DFT results

At the PBEsol level, Ag1 In1 [P-6m2] shows a cell volume per atom of 19.9 A^3/atom.
At the MACE-MPA-0 (machine-learned potential) level, N2 O1 Ti2 Zr1 [I4mm] (+1.5% biaxial strain parallel to (100)) shows a cell volume per atom of 11.0 A^3/atom.
At the MACE-MPA-0 (machine-learned potential) level, Ge1 Mo1 Si3 W1 [P4mm] (-2% biaxial strain parallel to (001)) shows a cell volume per atom of 13.5 A^3/atom.
According to LDA, Au1 Ge2 [Fm-3m] has a cell volume per atom of 19.7 A^3/atom.
At the r²SCAN level, Ag2 Cu2 F1 P1 [P4mm] shows a cell volume per atom of 15.6 A^3/atom.
At the RPBE level, GeSiO4 [F-43m] shows a cell volume per atom of 19.9 A^3/atom.
According to PET-OMat-S (machine-learned potential), Ru2 Si1 [P6_3/mmc] has a cell volume per atom of 13.4 A^3/atom.
According to PET-MAD-S 1.6 (machine-learned potential), TiWSn4 [Fdd2] has a cell volume per atom of 21.2 A^3/atom.
According to optB86b-vdW, Co3 Ge1 Si2 Ti3 [P-62m] has a cell volume per atom of 13.1 A^3/atom.
At the PBEsol level, rock-salt germanium selenide shows a cell volume per atom of 21.5 A^3/atom. Experiment gives GeSe (Pnma) a volume of 22.91 Å³/atom (diffraction).
At the PBE level, Mg5 S3 Se2 [R3m] shows a cell volume per atom of 24.5 A^3/atom.
According to PBEsol, Hf3TiO8 [P-4m2] has a cell volume per atom of 10.6 A^3/atom.
According to PBEsol, Ag3 Ba2 O7 Sc1 [Pmmm] (8 GPa) has a cell volume per atom of 13.8 A^3/atom.
According to MACE-MPA-0 (machine-learned potential), Hf3 O8 Sn1 [Cmmm] has a cell volume per atom of 11.0 A^3/atom.
According to PBE, Al5 As2 P3 [R3m] has a cell volume per atom of 21.9 A^3/atom.
At the MACE-MPA-0 (machine-learned potential) level, C5 Si3 Ti2 [R3m] (+1.5% biaxial strain parallel to (0001)) shows a cell volume per atom of 11.9 A^3/atom.
At the PBEsol level, Hg1 Te2 Zn1 [P3m1] shows a cell volume per atom of 31.2 A^3/atom.
At the PBE level, CuPt-ordered Ga2PAs (R3m chemical order, 50% hetero-pairs) shows a cell volume per atom of 22.3 A^3/atom.
According to PBE, C1 Ge5 Si4 Sn2 [Cm] (4 GPa) has a cell volume per atom of 20.9 A^3/atom.
At the r2SCAN+D3(BJ) level, Ge1 Li4 Mg1 O8 Si1 Zn1 [Pm] (4.5 GPa) shows a cell volume per atom of 9.8 A^3/atom.
According to PET-OMAD-S (machine-learned potential), Ba2 Bi1 [I4/mmm] has a cell volume per atom of 43.2 A^3/atom.
At the SevenNet-l3i5 (machine-learned potential) level, ScCu3In2O6 [C2/m] (+0.5% uniaxial strain along [010]) shows a cell volume per atom of 13.8 A^3/atom.
According to PBE, thiospinel copper thiochromite (5 GPa) has a cell volume per atom of 16.2 A^3/atom. When CuCr2S4 (Fd-3m) at ambient pressure is measured, the volume is 16.91 Å³/atom (diffraction).
At the PBEsol level, Cd1 Pb1 Te2 [R-3m] (-0.5% biaxial strain parallel to (11-20)) shows a cell volume per atom of 29.7 A^3/atom.